DFT results

| Compound | Symmetry | System | Method | Remark | Result | experiment |
|---|---|---|---|---|---|---|
| Ga6NPAs4 | Cm | neutral As-on-Ga antisite (site 4 of 6), 36-atom cell | B3LYP | - | calculated widest gap near the Fermi level 1.469 eV; calculated gap between filled and empty levels 1.469 eV | - |
| MgCd4S3Se2 | Cm, no. 8 | Pb_Cd (site 4 of 4), 1 out of 16 | HISS+SOC | - | calculated widest gap near the Fermi level 2.076 eV; calculated gap between filled and empty levels 2.076 eV | - |
| Ge2Sb4S3Te5 | Cm, no. 8 | - | B3PW91 | doubtful | calculated widest gap near the Fermi level 0.423 eV; calculated gap between filled and empty levels 0.423 eV | - |
| β-GaSe | P63/mmc | C substituting for Se, 1 in 16 | HSE06+D3(BJ) | - | calculated widest gap near the Fermi level 1.151 eV; calculated gap between filled and empty levels 0.770 eV | undoped GaSe (P63/mmc): band gap 2.01 eV (295 K, photoluminescence peak) |
| GeBi2Te4 | R-3m, no. 166 | - | vdW-DF-cx | - | calculated widest gap near the Fermi level 0.539 eV; calculated gap between filled and empty levels 0.539 eV | band gap 0.19 eV (trigonal) |
| Na2Nb2Se3S | P3m1, no. 156 | neutral V_Se (site 3 of 3), 32-atom supercell | AM05 | - | calculated widest gap near the Fermi level 0.303 eV; calculated gap between filled and empty levels 0.303 eV | - |
| BaCuN | P-1, no. 2 | P_N (site 1 of 2), 1 out of 12 | HSE12+SOC | - | calculated widest gap near the Fermi level 1.007 eV; calculated gap between filled and empty levels 1.007 eV | - |
| cubic BAs | F-43m | P substituting for B, 1 in 27 | GFN1-xTB (tight binding) | - | calculated widest gap near the Fermi level 0.816 eV; calculated gap between filled and empty levels 0.000 eV | undoped BAs (zincblende, F-43m): band gap 1.82 eV |
| CdInGaO4 | Cm, no. 8 | Cu_Cd, 1 out of 4 | r²SCAN+D4 | - | calculated widest gap near the Fermi level 0.415 eV; calculated gap between filled and empty levels 0.415 eV | - |
| bridgmanite (MgSiO3) | Pnma, no. 62 | Ga_Mg, 1 out of 8 | CAM-B3LYP | - | calculated widest gap near the Fermi level 4.744 eV; calculated gap between filled and empty levels 4.646 eV; net spin moment of the cell 1 μB; largest spin moment on one atom 0.311 μB | undoped MgSiO3 (enstatite, Pbca): band gap 8.8 eV (300 K, normal-incidence specular reflectance) |
| Ba4Bi2S | C2/m, no. 12 | - | evGW0@r²SCAN | - | calculated widest gap near the Fermi level 0.650 eV; calculated gap between filled and empty levels 0.650 eV | - |
| Cs2NH5 | Cm | - | optB86b-vdW | - | calculated widest gap near the Fermi level 2.854 eV; calculated gap between filled and empty levels 2.854 eV | - |
| BiSBr | P21/m | - | HSE06+D3(BJ) | - | calculated widest gap near the Fermi level 2.076 eV; calculated gap between filled and empty levels 2.076 eV | BiSBr (Pnma): band gap 1.95 eV (experimental value quoted from Springer Materials) |
| CsNaTiO3 | Cmcm, no. 63 | - | HSE06 hybrid DFT | - | calculated widest gap near the Fermi level 5.241 eV; calculated gap between filled and empty levels 5.241 eV | - |
| BaAgSb | P-6m2, no. 187 | Bi_Sb (site 2 of 2), 1 out of 12 | HSE06 hybrid DFT | - | calculated widest gap near the Fermi level 0.541 eV; calculated gap between filled and empty levels 0.541 eV | - |
| Sn4GeS4Se6 | P3m1 | neutral S vacancy (site 1 of 4), 45-atom cell | HSE06+D3(BJ) | doubtful: the cell, or its vacuum, may be too small for this result | calculated widest gap near the Fermi level 0.972 eV; calculated gap between filled and empty levels 0.972 eV | - |
| BaCaBiBr | R-3m | - | HISS | - | calculated widest gap near the Fermi level 2.641 eV; calculated gap between filled and empty levels 2.641 eV | - |
| delafossite ScAgO2 | R-3m | - | HSE06 hybrid DFT | - | calculated widest gap near the Fermi level 3.540 eV; calculated gap between filled and empty levels 3.540 eV | optical gap 3.8 eV (powder, diffuse reflectance) |
| Sc4N2Se3 | C2/m, no. 12 | - | HSE06 hybrid DFT | - | calculated widest gap near the Fermi level 2.245 eV; calculated gap between filled and empty levels 2.245 eV | - |
| CdZn4Se2Te3 | Cm, no. 8 | - | HSE06 hybrid DFT | - | calculated widest gap near the Fermi level 1.763 eV; calculated gap between filled and empty levels 1.763 eV | - |
| Li3SbS3 | R-3, no. 148 | Mg_Sb, 1 out of 4 | HSE06 hybrid DFT | - | calculated widest gap near the Fermi level 2.083 eV; calculated gap between filled and empty levels 0.449 eV; net spin moment of the cell 0.981 μB; largest spin moment on one atom 0.153 μB | - |
| NiMn2O4 | Imma, no. 74 | neutral V_O (next to 2 Mn and 2 Ni), 28-atom supercell | HSE06 hybrid DFT | - | calculated widest gap near the Fermi level 1.163 eV; calculated gap between filled and empty levels 1.163 eV; net spin moment of the cell 0.000 μB; largest spin moment on one atom 4.579 μB | - |
| ordered Mg0.25Cd0.75O | Cmmm, no. 65 | neutral H_i, 32-atom supercell | HSE06 hybrid DFT | - | calculated widest gap near the Fermi level 0.954 eV; calculated gap between filled and empty levels 0.000 eV | - |
| KHS | R3m, no. 160 | Na_K, 1 out of 12 | DD-RSH-CAM | - | calculated widest gap near the Fermi level 6.205 eV; calculated gap between filled and empty levels 6.205 eV | - |